{"compound": "ZrHfN2", "space_group": "P-6m2", "method": "PBEsol", "ab-plane ρ × λ [10⁻¹⁶ Ω m²]": 27.18, "bulk resistivity × MFP, c direction [10⁻¹⁶ Ω m²]": 6.445, "ν_VRH": 0.250, "longitudinal sound velocity vl (polycrystalline) [km/s]": 6.770, "transverse elastic wave velocity in the polycrystal [km/s]": 3.907, "elastic Debye temperature θD [K]": 570.5}
{"compound": "GaAs (gallium monoarsenide)", "system": "-1.5% biaxial strain parallel to (111)", "method": "PBEsol", "me* [m_e]": 0.03, "measured": "unstrained GaAs (zincblende, F-43m): electron mass 0.068 m_e"}
{"compound": "hcp Cd", "space_group": "P63/mmc", "method": "LDA", "electronic density of states near the Fermi level (within about 0.2 eV) [states/eV per atom]": 0.270}
{"compound": "fluorite CdF2", "space_group": "Fm-3m", "method": "HSE06@PBE", "calculated Eg (direct) [eV]": 5.615, "measured": "smallest direct gap 8.7 eV"}
{"compound": "zinc-blende cadmium(II) selenide", "space_group": "F-43m", "system": "+2.4% biaxial strain parallel to (111)", "method": "rSCAN", "harmonic average of the effective mass of holes over crystal directions [m_e]": 0.256, "measured": "unstrained CdSe (P63mc): hole mass 0.6 m_e"}
{"compound": "rock-salt potassium bromide", "space_group": "Fm-3m", "method": "PBEsol", "calculated band gap [eV]": 4.33, "measured": "band gap 7.4 eV"}
{"compound": "rock-salt CaSe", "space_group": "Fm-3m", "system": "+3% uniaxial strain along [001]", "method": "PBEsol on HSE06 bands + spin-orbit coupling", "directionally averaged electron mobility at 300 K [cm2/V·s]": 65.69, "μn (∥ stress, 300 K) [cm2/V·s]": 65.46, "μn (⊥ stress, avg., 300 K) [cm2/V·s]": 65.81, "hole mobility μh at 300 K (averaged over directions) [cm2/V·s]": 39.33, "μp (∥ stress, 300 K) [cm2/V·s]": 34.21, "μp (⊥ stress, avg., 300 K) [cm2/V·s]": 41.89}
{"compound": "ScMgGe", "space_group": "P6_3/mmc", "method": "SevenNet-l3i5 (machine-learned potential)", "incompressibility [GPa]": 71}
{"compound": "3R-calcium disilicide", "space_group": "R-3m", "system": "at 1 gigapascals", "method": "PBEsol", "cell volume per atom [Å³/atom]": 21.6, "measured": "CaSi2 (P-3m1) at ambient pressure: volume 22.25 Å³/atom (diffraction)"}
{"compound": "Ta2RuCu", "space_group": "I4/mmm", "method": "r2SCAN", "ab-plane ρ × λ [10⁻¹⁶ Ω m²]": 8.397, "bulk resistivity × MFP, c direction [10⁻¹⁶ Ω m²]": 8.495}
{"compound": "In3N2P", "space_group": "P3m1", "method": "PBEsol", "mass per unit volume [g cm⁻³]": 6.062, "mean nearest-neighbour (NN) spacing [Å]": 2.219, "lattice constant a [Å]": 3.701, "lattice parameter c [Å]": 9.319, "average distance from the In site to its first coordination shell [Å]": 2.211}
{"compound": "LaTe (lanthanum monotelluride)", "space_group": "P6_3/mmc", "method": "MACE-MPA-0 (machine-learned potential)", "cell volume per atom [Å³/atom]": 34.6, "measured": "LaTe (Fm-3m): volume 32.91 Å³/atom (diffraction)"}